{"compound": "K5HBr4", "space_group": "I4/mmm", "system": "Rb substituting for K (next to 6 Br), 1 in 15", "method": "AM05", "substitution energy [eV]": -0.01}
{"compound": "dipalladium silicide (Pd₂Si)", "space_group": "#157", "system": "W at the Si position (W(Si)) (site 2 of 2), site fraction 1/9", "method": "DFT (PBEsol)", "substitution energy [eV]": 3.28}
{"compound": "Ti2Mo6CN3", "space_group": "C2", "system": "neutral Mo-on-Ti antisite, 36-atom cell, from the pure elements", "method": "r²SCAN+D3(BJ)-ATM", "formation energy [eV]": 1.46}
{"compound": "RuAl2", "space_group": "I4/mmm", "system": "(101) surface, 5.9 Å film", "method": "PBEsol+DMFT", "calculated band gap [eV]": 0.00, "lab value": "bulk RuAl2 (Fddd): band gap = 0.3 eV (polycrystal, 95% dense, Arrhenius fit of resistivity above 500 K)"}
{"compound": "CsGaO2", "space_group": "C2/m", "method": "HSE06 hybrid DFT", "calculated band gap [eV]": 3.79}
{"compound": "La₈As₃P₃N", "space_group": "#166", "system": "O at the P position (O(P)), site fraction 1/6", "method": "r2SCAN meta-GGA", "density of states within about 0.4 eV of the Fermi level [states/eV per atom]": 0.549}
{"compound": "ordered Ba₀.₇₅Ca₀.₂₅Mg", "space_group": "#123", "method": "HSE06 hybrid DFT", "density of states within about 0.4 eV of the Fermi level [states/eV per atom]": 0.806}
{"compound": "hafnium tantalum niobium carbide (Hf₃Ta₄NbC₈)", "space_group": "#8", "method": "BEEF-vdW", "density of states within about 0.4 eV of the Fermi level [states/eV per atom]": 0.286}